DFT results

At the DFT (PBEsol) level, LiNbO3-type LiTaO3 shows a lowest optical phonon frequency at Γ (imaginary shown as negative) of 140.4 cm⁻¹, a mean clamped-ion dielectric constant of 5.188, a zero-frequency electronic refractive index (directional average) of 2.278 and a double refraction (ne − no) of 0.032. Experimentally, LiTaO3 (R3c) has an electronic permittivity of 4.53 (single crystal, along c, 300 K, infrared reflectivity fit), a refractive index of 2.18 (at 633 nm, zero field) and a size of the birefringence of 0.002 (at 632.8 nm).
At the SCAN level, SnZn5Se2Te4 (P3m1, #156) (remark: doubtful: it includes the strain energy of another functional's geometry) shows a ΔEf of -0.44 eV/atom.
According to hybrid DFT (HSE06), Pt4GeS4Se (R3m) has a calculated band gap of 0.00 eV.
At the DFT (r2SCAN) level, Ba7Bi3N2 (barium bismuth nitride) (I4/mmm, #139) shows an atomic volume of 36.3 Å³/atom.
At the TPSS level, wurtzite ZnS (wurtzite starting geometry) (remark: doubtful: it includes the strain energy of another functional's geometry) shows a total energy with respect to the P63mc structure of 0.42 meV per atom.
At the Hartree-Fock level, Tl2NiSnTe4 (thallium nickel tin telluride) (I-42m, #121) shows a magnetic moment of 0.00 μB/atom.
According to rev-vdW-DF2, MoPt2Se6 (molybdenum platinum selenide) (C2/m, #12) has an atomic volume of 22.5 Å³/atom.
At the PET-OMat-S (machine-learned potential) level, SrAg3 intermetallic (R-3m, #166) shows a Hill-averaged shear modulus GH of 15.25 GPa, an aggregate Young's modulus Y (VRH) of 40.13 GPa, an elastic constant C11 of 82.54 GPa, an elastic constant C12 of 40.95 GPa, an elastic constant C13 of 15.81 GPa and an elastic constant C33 of 43.89 GPa.
At the rVV10 level, C8H9NSe (P-1, #2) (biaxial ε∥ = +0.75%, (001) plane) shows an electron band mass of 1.38 mₑ.
At the DFT (r2SCAN) level, Cd5ZnS4Te2 (P3m1) shows a Hill-averaged shear modulus GH of 15.66 GPa, an aggregate Young's modulus Y (VRH) of 42.76 GPa, an elastic constant C11 of 72.67 GPa, an elastic constant C12 of 42.43 GPa and an elastic constant C13 of 38.79 GPa.
At the DFT (LDA) level, SrZrSb (strontium zirconium antimonide) (I4/mmm, #139) (biaxial ε∥ = +1.2%, (001) plane) shows a calculated band gap of 0.00 eV.
At the DFT (LDA) level, CH3GeNO (Pnma, #62) (under 6 GPa) shows a reciprocal of the direction-averaged inverse hole effective mass of 2.170 mₑ.
At the DFT (LDA) level, NpCo2 intermetallic (Fd-3m, #227) shows a ΔEf of -0.03 eV/atom.
According to DFT (r2SCAN), AlB2N2Sb (P3m1, #156) has a mass per unit volume of 4.813 g/cc, a mean NN distance of 1.810 Å, a cell parameter a of 3.163 Å, a c lattice constant of 7.901 Å and a mean distance between the antimony site and the 4 closest atoms of 2.195 Å.
According to LAK, LaSn2BiO6 (R-3) has an electron band mass of 0.82 mₑ.
At the DFT (PBEsol) level, D019 MoCo3 (uniaxially strained by -2% along [1-100]) shows an atomic volume of 11.0 Å³/atom. Experiment gives unstrained MoCo3 (P63/mmc) a volume of 11.69 Å³/atom (diffraction).
According to r2SCANh, Sn2MgO3 (Pmn21) (+1% biaxial strain in the (001) plane) has a calculated band gap of 2.18 eV.
According to HISS, ZrSSe (Pmn2_1, #31) has an electron band mass of 0.66 mₑ.
At the hybrid DFT (HSE06) level, SrPd2ZnAl (I-4m2) (remark: without LO-TO splitting) shows a highest Γ-point phonon frequency of 255 cm⁻¹.
At the hybrid DFT (HSE06) level, Sr4In3AuN4 (I4mm) shows a calculated band gap of 0.00 eV.
At the LAK level, SrCu (I4/mmm) (remark: doubtful: it includes the strain energy of another functional's geometry) shows a ΔEf of 0.03 eV/atom.
According to r2SCAN+SOC, BaZn2Si (barium zinc silicide) (R3m, #160) has an atomic volume of 23.8 Å³/atom.
At the DFT (PBEsol) level, YIrGe2 (yttrium iridium germanide) (Cmcm, #63) (lattice parameters set to YCoGe2 values) shows a mean NN distance of 2.513 Å and a mean distance between the iridium site and the 5 closest atoms of 2.371 Å.
At the OFR2 level, mitrofanovite Pt3Te4 (R-3m) shows a calculated band gap of 0.00 eV. When it is measured, the band gap is 0 eV (trigonal layered mitrofanovite, metallic, no gap).
At the DFT (PBEsol) level, Rh5Cu2 intermetallic (Immm, #71) (uniaxially strained by +2.4% along [001]) shows a strain energy of 6.023 meV per atom and a uniaxial stress σ (positive in tension) of 6.044 GPa.
At the rev-vdW-DF2 level, V2Pt2Se5Te3 (P3m1, #156) (spin polarisation off) shows a cell parameter a of 3.684 Å, a c lattice constant of 22.99 Å, a mass per unit volume of 7.804 g/cc and a mean NN distance of 2.571 Å.
At the DFT (PBEsol) level, Mo3VS8 (molybdenum vanadium sulfide) (P-6m2, #187) (biaxial ε∥ = -0.75%, (0001) plane) shows a magnetic moment of 0.05 μB/atom.
According to DFT (PBEsol), TaMoCo4Al2 intermetallic (P4/mmm, #123) has a mass per unit volume of 9.392 g/cc, a mean NN distance of 2.528 Å, a cell parameter a of 4.130 Å, a c lattice constant of 5.873 Å and a mean distance between the molybdenum site and the 8 closest atoms of 2.523 Å.
At the DFT (PBEsol) level, CrAlF6 (chromium aluminum fluoride) (Fm-3m, #225) shows a largest local magnetic moment (spin contribution) of 2.685 Bohr magnetons.
According to BEEF-vdW, RuGe4 (ruthenium germanide) (P3_121, #152) has a ΔEf of -0.02 eV/atom.
At the PET-MAD-S 1.6 (machine-learned potential) level, CaLa3Pt2Si2 (calcium lanthanum platinum silicide) (Cm, #8) shows a bulk modulus of 64 GPa.
According to MACE-MPA-0 (machine-learned potential), TaNb2Co8Al intermetallic (R3m, #160) (uniaxially strained by +0.5% along [0001]) has a strain energy of 0.196 meV per atom and a uniaxial stress σ (positive in tension) of 1.001 GPa.